Computed values

formula & space group & system & functional & net magnetic moment [μB/atom] & experiment \\
\hline
D022 VPt3 & I4/mmm & +1.5% uniaxial strain along [110], other dimensions held & HSE & 0.3 & unstrained VPt3 (I4/mmm): saturation moment per atom = 0.025 μB (4.2 K, high-field magnetization to 150 kOe) \\